Relaxed structures from a DFT study of interstitial Zn in CdSe (P63mc)

They can include metastable forms and reference structures, such as a clean host or a free molecule. Learned potentials proposed many of the starting structures, and made any amorphous part.

A periodic cell (Cd24Se24Zn, charge +2), relaxed in r2SCAN+rVV10:
49
Lattice="8.6326 0 -7.0431 -4.3163 7.476 -7.0431 4.3163 7.476 7.0431" pbc="T T T"
Zn 4.338 7.516 -11.66
Se 4.304 4.978 -7.886
Se 2.135 8.741 -7.892
Se 6.469 8.739 -7.898
Cd 2.152 6.244 -7.07
Cd 6.456 6.243 -7.072
Cd 4.302 9.983 -7.079
Se 8.64 9.888 -4.452
Se 0.109 10.054 -4.451
Se 8.632 2.438 -4.418
Se 4.217 2.571 -4.445
Se 6.457 6.219 -4.436
Se -2.223 6.298 -4.419
Se 2.142 6.299 -4.435
Se 4.375 10.005 -4.444
Se 6.566 13.778 -4.43
Cd 2.11 1.293 -3.521
Cd 0.16 4.926 -3.466
Cd 4.284 5.045 -3.526
Cd 8.641 5.175 -3.471
Cd 6.475 8.703 -3.532
Cd 2.225 8.774 -3.53
Cd 4.17 12.41 -3.465
Cd 6.254 1.393 -3.427
Cd -1.926 8.879 -3.426
Cd 8.647 12.24 -3.42
Se 2.135 1.258 -0.886
Se -0.014 5.013 -0.873
Se 4.301 4.997 -0.903
Se 8.61 4.993 -0.875
Se 2.157 8.732 -0.907
Se 6.455 8.725 -0.907
Se 10.775 8.729 -0.893
Se -0.002 12.467 -0.897
Se 4.323 12.468 -0.87
Cd -0.025 2.517 -0.081
Cd 10.778 6.229 -0.091
Cd 2.157 13.71 -0.081
Cd 4.275 2.518 -0.039
Cd 6.438 6.247 -0.037
Cd 2.163 6.252 -0.037
Cd 8.606 9.94 -0.035
Cd 0.017 9.98 -0.045
Cd 4.306 9.959 -0.035
Se 2.185 6.218 2.605
Se 6.502 6.302 2.605
Se 4.273 9.993 2.608
Cd 4.361 5.047 3.511
Cd 2.168 8.7 3.513
